First-principles data

Formula; Space group; System; experiment; Functional; Remark; Calculated electronic band gap [eV]
AgAsSe2; No. 166; -; AgAsSe2 (rocksalt (B1), Fm-3m): band gap = 0.9 eV; r²SCANh; -; 0.46
tetragonal AgInS2; -; -; band gap = 1.88 eV (chalcopyrite, 300 K, direct); B3LYP; -; 1.69
Cs2CrO4; No. 62; -; -; optB86b-vdW; -; 3.11
cubic Ag2WO4; -; geometry optimized with r2SCAN; band gap = 3.21 eV (powder, diffuse reflectance); mBJ; -; 3.53
K2Mn(SO4)2·2H2O; No. 2; geometry: r2SCAN+U; -; r²SCAN0; -; 7.11
Sr2CdGe2OS6; No. 113; geometry optimized with r2SCAN; band gap = 3.13 eV (tetragonal); GLLB-SC; -; 4.22
trigonal SbI3; -; -; band gap = 2.3 eV; HSE06, corrected for spin-orbit coupling; -; 2.64
PbVO2(SeO3)F; No. 61; -; PbVO2(SeO3)F (orthorhombic): band gap = 2.69 eV; rev-vdW-DF2; -; 2.67
vacancy-ordered double perovskite Cs2TeBr6; -; based on the r²SCAN-rVV10 crystal structure; optical gap = 2.68 eV (powder, UV-visible absorption); r²SCAN0; -; 3.26
zircon-type YAsO4; No. 141; -; -; PBE0; -; 6.94
rock-salt RbCl; Fm-3m; -; band gap = 8.2 eV (rocksalt, 80 K, direct, Γ15(3/2)-Γ1 interband threshold, optical absorption); PBE0; -; 6.93
Bi6Cu3S10I; No. 62; -; -; rev-vdW-DF2; -; 0.57
chalcostibite CuSbS2; -; based on the r²SCAN-rVV10 crystal structure; band gap = 1.5 eV (direct, p-type); r²SCANh; -; 1.58
ceria (CeO2); -; -; band gap = 3.2 eV (approximate value); revTPSS; -; 1.99
wolframite InTaO4; -; geometry optimized with r2SCAN; -; PBE0; -; 6.08
NaCl-type TbN; -; -; -; HSE06; 4f levels left out; 0.79
Ag6Mo10O33; No. 2; -; -; B3LYP; it relaxed far from the starting structure; 3.79
kesterite Cu2ZnGeS4; I-4; -; band gap = 2.11 eV (10 K, optical transmission); BEEF-vdW; -; 0.53
Bi3O4Cl; No. 15; geometry optimized with r2SCAN; optical gap = 2.79 eV (at an unstated temperature, on a powder); r²SCAN with spin-orbit coupling; -; 2.75
ferroelectric Sn2P2S6; -; -; -; PBE0; it relaxed far from the starting structure; 3.59
merenskyite (PdTe2); -; -; band gap = 0 eV (C6, a metal, no gap); HSEsol; -; 0.00
calcite-type VBO3; -; -; -; SCAN; -; 0.57
geikielite (MgTiO3); R-3; on the r2SCAN structure; band gap = 3.7 eV (geikielite); LC-ωPBE; -; 10.81
rock-salt NaBr; Fm-3m; -; band gap = 7.5 eV (NaCl structure); HSE06; -; 5.34
scheelite SrWO4; -; geometry optimized with r2SCAN; -; DD-RSH-CAM with spin-orbit coupling; -; 7.89
double perovskite Ba2MgWO6; No. 225; -; -; HSE06; -; 4.42
Ag2Nb(S2)(P2S6); No. 62; geometry optimized with r2SCAN; -; G0W0@HSE06; -; 3.16
Zn2P2S6; No. 12; based on the r²SCAN-rVV10 crystal structure; optical gap = 3.4 eV; HSE06 with spin-orbit coupling; -; 3.18
DyVO4; I41/amd; on the r2SCAN structure; optical gap = 3.72 eV (roughly, at an unstated temperature, by diffuse reflectance, on a polycrystal); HSE06; 4f levels left out; 4.49
KAg2SbS3; No. 2; geometry optimized with r2SCAN; -; HSE06 with spin-orbit coupling; -; 2.57
Ir2S3; No. 60; -; -; HSE06; -; 1.84
KSbSe2; No. 2; based on the r²SCAN-rVV10 crystal structure; -; HSE06; -; 2.09